Simulation summary

According to DFT (PBEsol), SnAu [P6₃/mmc, #194] has a density ρ of 9.735 g/cm³, a mean nearest-neighbour distance of 2.737 angstrom, an a-axis length of 4.741 angstrom, a cell length c of 5.533 angstrom and an average nearest-neighbor distance at the 4-coordinate Au site of 2.744 angstrom. Experiment gives it a = 4.35, c = 5.55 Å (NiAs type (B8)). Experiment gives SnAu (δ, NiAs type, P63/mmc) a density of 11.74 g/cm³. At the DFT (PBE) level, RuCoPtSi6 [I4mm] shows a density ρ of 6.562 g/cm³, a mean nearest-neighbour distance of 2.384 angstrom, an a-axis length of 3.859 angstrom, a cell length c of 17.79 angstrom and an average nearest-neighbor distance at the 8-coordinate Pt site of 2.516 angstrom. At the vdW-DF level, LiMgH2 [P4/mmm] shows a lowest q = 0 optical phonon frequency ν_opt (minus sign if imaginary) of -345.9 1/cm. At the PBE+U level, PbBi2V2O9 [Cmc21] shows a volume of 13.6 Å³/atom. At the revTPSS level, TiSiGe [C2/m, #12] (under biaxial strain of +2.4% in the (001) plane) (remark: doubtful: the result may have an error that comes from the set-up or the analysis) shows a volume of 15.0 Å³/atom. At the LAK level, sarcopside-type Ni₃P₂O₈ (+3% [010] uniaxial strain, lateral dimensions fixed) shows a theoretical band gap of 2.86 eV. In experiments on unstrained Ni3P2O8 (P21/c), the band gap is 4.74 eV (powder, diffuse reflectance). At the DFT-LDA level, Cd5SSe4 [R3m] shows a hole effective mass mh* harmonically averaged over directions of 0.122 m₀. At the HSE06@PBE level, Cd₃MgS₂Se₂ [Cmm2, #35] shows a theoretical Eg^dir of 2.139 eV. At the PBE+U level, SrFe2F8 [I422] shows a formation energy per atom of -2.92 eV atom⁻¹. At the DFT (PBEsol) level, α-Ga₂O₃ (+2.4% biaxial strain parallel to (0001), zero out-of-plane strain) shows a lowest q = 0 optical phonon frequency ν_opt (minus sign if imaginary) of 138.4 1/cm, an orientationally averaged electronic relative permittivity εr,∞ of 4.680, a static refractive index n(0) averaged over directions of 2.163 and a signed birefringence (nε − nω) of -0.046. In the lab, Ga2O3 (R-3c) shows a refractive index of 2.01 (film, 269 nm, at 633 nm, spectroscopic ellipsometry). In the lab, unstrained Ga2O3 (α, corundum, R-3c) shows an electronic permittivity of 3.69. According to DFT (PBEsol), antifluorite Mg₂Pb (+3% strain applied along the [001] axis) has a density of states within about 0.2 eV of the Fermi energy of 0.113 states/eV per atom, a ΔE vs. the undeformed cell of 3.494 meV atom⁻¹ and a longitudinal stress in uniaxial tension (+) or compression (−) of 1.484 GPa. According to DFT (PBE), LaAuIn [P6̄2m, #189] has an a-axis length of 7.890 angstrom, a cell length c of 4.320 angstrom, a density ρ of 9.638 g/cm³ and a mean nearest-neighbour distance of 3.038 angstrom. In the lab, LaAuIn (P-62m) shows a = 7.727, c = 4.315 Å (diffraction). According to DFT (PBE), HfSi2O6 [C2/c] (remark: doubtful) has a hole effective mass mh* harmonically averaged over directions of 2.721 m₀. At the DFT-LDA level, L10 NiCu shows a volume of 10.4 Å³/atom. According to HSE06+D3(BJ)-ATM, HgZn₃S₃Te [Cm, #8] (-1.5% strain applied along the [001] axis) has a theoretical Eg^dir of 1.030 eV. According to DFT (PBE), InRuSn₄ [I4/mcm, #140] has a formation energy per atom of -0.02 eV atom⁻¹. According to DFT (PBE), HfSiC2 [P3m1] (+3% biaxial strain in the (0001) plane, other dimensions held) (remark: doubtful) has an effective mass of electrons of 0.65 m₀. According to MACE-MPA-0 (machine-learned potential), Mg₄ReN₄ [P4̄3m, #215] (+3% biaxial strain parallel to (001), zero out-of-plane strain) has a ΔE vs. the undeformed cell of 13.16 meV atom⁻¹ and an average of the two in-plane principal stresses (tension taken as positive) of 4.776 GPa. According to DFT (PBE), TiTaRuAg [F4̄3m, #216] (under 2 GPa) has a density of states within about 0.2 eV of the Fermi energy of 0.890 states/eV per atom and a Fermi velocity averaged over the Fermi surface of 2.513 10⁵ m/s. According to PET-OMat-S (machine-learned potential), TaSi₅C₆ [P3m1, #156] has a lowest q = 0 optical phonon frequency ν_opt (minus sign if imaginary) of 72.71 1/cm. At the DFT (PBE) level, ZrWS₂ [Pmm2, #25] (-3% [010] uniaxial strain, lateral dimensions fixed) shows a mean nearest-neighbour distance of 2.499 angstrom, a d_min(S–first shell) of 2.468 angstrom and a maximum first-shell S–neighbour separation r_max of 2.554 angstrom. At the DFT (PBE) level, ZrGeSi₄N₈ [Pm, #6] (under biaxial strain of -1.2% in the (001) plane) shows a ΔE vs. the undeformed cell of 3.766 meV atom⁻¹ and an average of the two in-plane principal stresses (tension taken as positive) of -4.088 GPa. At the DFT (PBE) level, HfZr3O8 [P1] (+3% uniaxial strain along [001], other dimensions held) shows a mean nearest-neighbour distance of 2.090 angstrom, a d_min(Hf–first shell) of 2.047 angstrom and a maximum first-shell Hf–neighbour separation r_max of 2.346 angstrom. At the DFT (PBEsol) level, CoNi₇SiGe₇ [Cm, #8] (remark: doubtful: the average over energy may be far from the value at the Fermi level itself, and can even change the other way) shows a density of states within about 0.4 eV of the Fermi energy of 0.315 states/eV per atom. According to TPSS, Nb₂WTiO₈ [Pm, #6] has a density of states within about 0.4 eV of the Fermi energy of 0.483 states/eV per atom. At the DFT (PBEsol) level, In₃AlP₂Sb₂ [R3m, #160] (+0.5% strain applied along the [112̄0] axis) shows a ΔE vs. the undeformed cell of 0.066 meV atom⁻¹ and a longitudinal stress in uniaxial tension (+) or compression (−) of 0.230 GPa. According to DFT (PBEsol), Li₂ThN₂ [P3̄, #147] (under 3 GPa) (remark: without LO-TO splitting) has an ω_max(Γ) of 576 1/cm. At the DFT (PBEsol) level, ordered W₀.₅Mo₀.₅N [P3̄m1, #164] (under biaxial strain of -1.5% in the (0001) plane) shows a density of states within about 0.2 eV of the Fermi energy of 0.436 states/eV per atom, a Fermi velocity averaged over the Fermi surface of 7.500 10⁵ m/s, a ΔE vs. the undeformed cell of 10.15 meV atom⁻¹ and an average of the two in-plane principal stresses (tension taken as positive) of -11.50 GPa. At the r2SCAN meta-GGA level, C15 HfZn2 [Fd-3m] shows a volume of 16.1 Å³/atom. Experiment gives it a volume of 16.34 Å³/atom (diffraction). At the RPBE+D3 level, wurtzite CdSe [P6₃mc, #186] shows a volume of 29.3 Å³/atom. Experimentally, CdSe (P63mc) has a volume of 28.05 Å³/atom (diffraction). At the GFN1-xTB (tight binding) level, Mo2S3Se [P3m1] (remark: doubtful: it relaxed to a cell whose proportions differ from the given one's by over 8%) shows a volume of 18.4 Å³/atom. At the PET-OMAD-S (machine-learned potential) level, MgCd₂Se₃ [Immm, #71] shows a volume of 21.7 Å³/atom.